Calculated properties

Formula & Space group & Method & Volume [A^3/atom] & measured \\
\hline
Ba7CaZn16O24 & Fmmm & r2SCANh & 13.0 & - \\
La6MoO12 & R-3 & r2SCAN+U & 16.0 & - \\
ordered Mg0.25Cd0.75Te & I-42m & r2SCAN+rVV10 & 34.3 & - \\
Ca5Sn2Bi & I4/mcm & r2SCAN+rVV10 & 31.3 & - \\
Ir2HfLu & P4/mmm & DFT-r2SCAN & 18.1 & - \\
AuPd & R-3m & r2SCAN+rVV10 & 15.9 & - \\
Ga2Ni3Ca & P6/mmm & DFT-r2SCAN & 14.8 & - \\
TlCsSe & P4/nmm & r2SCAN+rVV10 & 37.5 & - \\
CdMoTeO6 & P-421m & r2SCAN+U+rVV10 & 13.8 & volume 14.05 Å³/atom (diffraction) \\
HfSe15O32 & Cm & HSE06+D3 & 14.2 & - \\
Li4Ho3Sn4 & Immm & DFT-r2SCAN & 21.9 & - \\
Cu3Ga & P63/mmc & DFT-r2SCAN & 12.1 & - \\
AlCo6Tc5 & Cmmm & DFT-r2SCAN & 12.7 & - \\
Nb3Sb & Pm-3n & DFT-r2SCAN & 18.4 & volume 18.24 Å³/atom (diffraction) \\
Ni15MgSi8O32 & C2/m & r2SCAN+U & 9.3 & - \\
Ho2HgO4 & C2/m & DFT-r2SCAN & 14.5 & volume 14.80 Å³/atom (diffraction) \\
TiHg7Rb16F32 & P4/mmm & r2SCAN0 & 21.0 & - \\
RuGa7Cu8O16 & P1 & DFT-r2SCAN & 11.7 & - \\
CdAg2SiTe4 & I-42m & DFT-HSE06 & 31.7 & - \\
KGeP & P63mc & r2SCAN+rVV10 & 24.7 & - \\
barium magnesium niobium oxide & P63/mmc & DFT-r2SCAN & 14.2 & Ba3MgNb2O9 (P-3m1): volume 13.65 Å³/atom (diffraction) \\
Hf5Si3 & P63/mcm & r2SCAN+rVV10 & 18.2 & - \\
GaZnPS & Pmn21 & DFT-r2SCAN & 20.0 & - \\
CdBe4Te5 & I-4m2 & r2SCAN+rVV10 & 24.7 & - \\